Ba<sub>2</sub>CdSe<sub>2</sub>F<sub>2</sub> (P-4m2), +1.2% shear deformation between [100] and [001] / HSE06 / average nearest-neighbour interatomic distance 2.660 angstrom / shortest Ba nearest-neighbour distance 2.631 angstrom / maximum distance from Ba to its first-shell neighbors 2.646 angstrom
Ta<sub>11</sub>Cr (Cmmm), +1.6% (001) biaxial strain / MACE-MPA-0 (machine-learned potential) / elastic strain energy 5.851 meV/atom / mean in-plane normal stress in the tension-positive convention 3.166 GPa
Hf<sub>4</sub>BN<sub>3</sub> (Pm-3m) / vdW-DF3-opt1 / near-Fermi-level density of states (DOS, window half-width ≈ 0.2 eV) 0.281 states/eV per atom / G<sub>Hill</sub> 177.0 GPa / Young's modulus (Voigt–Reuss–Hill average) 432.1 GPa / C11 559.7 GPa / C12 107.0 GPa / C44 150.0 GPa
Ag2MgSiO4 (I-4), at 8 GPa / optB88-vdW / conduction-band effective mass 0.39 m0
Ta<sub>7</sub>VC<sub>4</sub> (Pm) / r2SCAN / ⟨d<sub>NN</sub>⟩ (V site, 3-fold coordination) 2.066 angstrom
BaTiH4 (R-3m) / r2SCAN / average volume per atom 11.8 Å3/atom
CdGa2PbAs4 (I-42m) / PET-OMat-S+D3(BJ) (machine-learned potential) / average volume per atom 26.2 Å3/atom
CoInPd<sub>4</sub> (Pm) / PBEsol / ⟨d<sub>NN</sub>⟩ (Pd site, 12-fold coordination) 2.757 angstrom
VSnNbS6 (Cm) / rev-vdW-DF2 / E<sub>f</sub> -0.78 eV/atom
MoPt<sub>3</sub>Si<sub>5</sub> (P3m1) / PET-OMat-S (machine-learned potential) / average volume per atom 16.6 Å3/atom
Au4Ga4TeSe7 (Pm) / revPBE0 / calculated smallest direct gap 2.660 eV
Sr3GeO (Pnma), at 2 GPa / r2SCAN / average volume per atom 25.0 Å3/atom; vs experimental value: Sr3GeO (Pnma) at ambient pressure: volume = 25.73 Å³/atom (diffraction)
C<sub>9</sub>H<sub>5</sub>F<sub>3</sub>MoO<sub>3</sub> (P1), external pressure of 2 GPa / r2SCAN+D3(BJ) (remark: doubtful: two programs disagree under rVV10) / volume strain ε<sub>V</sub> -10.71 %
BaSrCdLaTe<sub>4</sub> (P2/m) / PET-OMat-S (machine-learned potential) / average volume per atom 37.0 Å3/atom
Bi<sub>2</sub>GeO<sub>5</sub> (Cmc2<sub>1</sub>) / LDA / calculated energy band gap 2.33 eV; vs experimental value: Bi2GeO5 (orthorhombic, Cmc21): optical gap = 3.35 eV (powder, nanostructure, from absorption edge near 370 nm, nanosheet microflowers, UV-vis diffuse reflectance)
AgCuAl<sub>2</sub>S<sub>4</sub> (I-42m) / HSE06 / E<sub>f</sub> -0.90 eV/atom
ZrNiAuSi<sub>2</sub> (I-4m2) / SevenNet-0 (machine-learned potential) / E<sub>f</sub> -0.52 eV/atom
K2NaLaF6 (I4/m) / PET-MAD-S 1.6 (machine-learned potential) / average volume per atom 17.6 Å3/atom
LaCuOS (P4/nmm) / HSE06 / calculated smallest direct gap 2.926 eV / hole effective mass (harmonic mean over directions) 0.781 m0; vs experimental value: band gap = 3.1 eV
Rb<sub>2</sub>Ga<sub>2</sub>As<sub>2</sub>O (C2/m) / PBEsol+D3(BJ) / conduction-band effective mass 0.25 m0
cadmium tin diarsenide (Ama2), -1.5% (001) biaxial strain / PET-MAD-S 1.6 (machine-learned potential) / average volume per atom 28.2 Å3/atom
Ti<sub>5</sub>Ta (P-62m), +1.2% strain applied along the [0001] axis / HSE06 / calculated energy band gap 0.00 eV
Ba<sub>2</sub>Fe<sub>2</sub>OSe<sub>2</sub>F<sub>2</sub> (I4/mmm) / PBEsol+SOC / calculated energy band gap 0.00 eV
Cu<sub>2</sub>Al (I4/mmm) / PBEsol / incompressibility 146 GPa
Hf3FeIr2 (P4/mmm) / PBEsol / spin polarization around the Fermi energy 27.47 % / maximum spin magnetic moment on a single atom 0.980 μ_B
BaMnOsO6 (P312), spins parallel / PBEsol / maximum spin magnetic moment on a single atom 2.365 μ_B
Cu<sub>4</sub>HF<sub>3</sub> (Pm-3m) / TPSS / calculated energy band gap 0.28 eV
Fe<sub>3</sub>Co<sub>3</sub>Ni<sub>4</sub> (P3m1) / r2SCAN+rVV10 (remark: doubtful: it includes the strain energy of another functional's geometry) / E<sub>f</sub> 0.02 eV/atom
C4H4Cl2HgN2O (P21/c), at 4.5 GPa / r2SCAN+D3(BJ) / average volume per atom 11.1 Å3/atom; vs experimental value: C4H4Cl2HgN2O (P21/c) at ambient pressure: volume = 13.60 Å³/atom (295 K, diffraction)
Co<sub>8</sub>Fe<sub>4</sub>AlSi<sub>3</sub> (Pm-3m), +3% (001) biaxial strain / PBEsol / mass per unit volume 7.561 g/cm3 / average nearest-neighbour interatomic distance 2.415 angstrom / shortest Fe nearest-neighbour distance 2.396 angstrom / maximum distance from Fe to its first-shell neighbors 2.454 angstrom / lattice strain Δd/d<sub>0</sub> of the (001) planes -3.222 %
C<sub>12</sub>H<sub>36</sub>Cl<sub>12</sub>O<sub>6</sub>S<sub>6</sub>Tc<sub>3</sub> (P-1) / BEEF-vdW / maximum spin magnetic moment on a single atom 2.412 μ_B
AgTePSe (R3m) / HSEsol / calculated smallest direct gap 0.325 eV